Rb2SCl6 in Fm-3m, no. 225 (using the Rb2SeCl6 cell parameters) was studied in DFT-r2SCAN (remark: without LO-TO splitting), where its highest zone-center phonon frequency equals 340 cm-1.
Within DFT-r2SCAN, In2O3 in Pbcn (+1.5% biaxial strain in the (001) plane) (remark: without LO-TO splitting) is found to have a highest zone-center phonon frequency of 617 cm-1. Experimentally, unstrained In2O3 (cubic bixbyite, Ia-3) has a highest zone-centre phonon of 628 cm⁻¹ (powder, 300 K, Raman scattering).